- ZrNCl in R-3m, sheet, 1 layer: HSE06 electron affinity 4.42 eV
- yttrium scandium nitride (YSc<sub>4</sub>N<sub>5</sub>) in Immm, orthorhombic, (0 1 0) surface plane, 4.6 Å film: revTPSS electron affinity 2.63 eV
- NaCl-type barium monoxide(0 0 1) surface, 8.4 Å film: rev-vdW-DF2 electron affinity 1.60 eV [experiment: BaO (Fm-3m): electron affinity = 0.57 eV]
- MoSeTe, neutral V<sub>Te</sub> center in a sheet, 36-atom cell: LDA (remark: doubtful) electron affinity 4.61 eV
- Hf2ZrSe6, sheet: GGA-PBE electron affinity 5.10 eV
- WZ indium(III) phosphide(10-10) surface, 7.1 Å film: r²SCAN electron affinity 3.87 eV [experiment: InP (F-43m): electron affinity = 4.4 eV (300 K)]
- BiSbTe<sub>3</sub> in R3m, rhombohedral, free-standing 2D crystal, 1 layer: LDA electron affinity 4.51 eV
- diamond-cubic germanium(1 1 1) surface, 16.4 Å film, hydrogen-capped: LDA electron affinity 3.43 eV
- LaYO3 in P3m1, (11-20) surface, 5.7 Å film: GGA-PBE electron affinity 1.43 eV
- zinc-blende SnC in F-43m, (110) surface, 5.3 Å film, hydrogen-capped: r²SCAN electron affinity 2.25 eV
- indium gallium sulfide (InGaS<sub>3</sub>) in Cc, monoclinic, (0 1 0) surface plane, 13.3 Å film: HSE06@PBE electron affinity 4.09 eV
- hafnium tin oxide (HfSnO<sub>4</sub>) in Cmmm, orthorhombic, (1 0 0) surface plane, 6.8 Å film: LDA electron affinity 6.25 eV
- BiSb<sub>3</sub>Te<sub>6</sub>, free-standing 2D crystal: HSE06@PBE electron affinity 4.02 eV
- magnesium zinc oxide (MgZn<sub>5</sub>O<sub>6</sub>) in C2, monoclinic, (1 0 0) surface plane, 14.5 Å film: GGA-PBEsol electron affinity 4.87 eV
- ilmenite-type lithium tantalate(11-20) surface, 7.9 Å film: AM05 electron affinity 2.76 eV
- 1T-platinum ditelluride(10-10) surface, 3.5 Å film: LDA electron affinity 4.49 eV
- zinc-blende CdS in F-43m, (110) surface, 6.3 Å film: GGA-PBEsol electron affinity 4.23 eV [experiment: CdS (P63mc): electron affinity = 4.5 eV (approximate value)]
- 1T-tin(IV) sulfide, free-standing 2D crystal, 2 layers: PBEsol+D3(BJ) electron affinity 5.29 eV [experiment: SnS2 (P-3m1): electron affinity = 4.16 eV (single crystal, 300 K, slight surface contamination, possible band bending, XPS and IPES)]
- 2H-MoTe2 in P63/mmc, sheet, 1 layer: LDA electron affinity 3.90 eV [experiment: MoTe2 (P63/mmc): electron affinity = 4.14 eV (film, 5.6 nm, UPS valence edge combined with the Tauc gap)]
- gallium aluminum antimonide (Ga<sub>2</sub>Al<sub>3</sub>Sb<sub>5</sub>) in C2, monoclinic, (1 0 0) surface plane, 19.4 Å film: HSE06@PBE electron affinity 3.91 eV
- indium gallium aluminum phosphide (In<sub>2</sub>Ga<sub>2</sub>AlP<sub>5</sub>) in R3m, rhombohedral, (11-20) surface plane, 4.0 Å film: LDA electron affinity 3.93 eV
- Al<sub>3</sub>B<sub>2</sub>P<sub>5</sub>(1 0 0) surface in Imm2, orthorhombic, 5.4 Å film: HSE06@PBE electron affinity 5.06 eV
- α-PtO2 in P-3m1, sheet, 2 layers: PBE+D3(BJ) electron affinity 5.41 eV
- InBSb<sub>2</sub>(11-20) surface in P3m1, trigonal, 8.1 Å film: LDA electron affinity 4.37 eV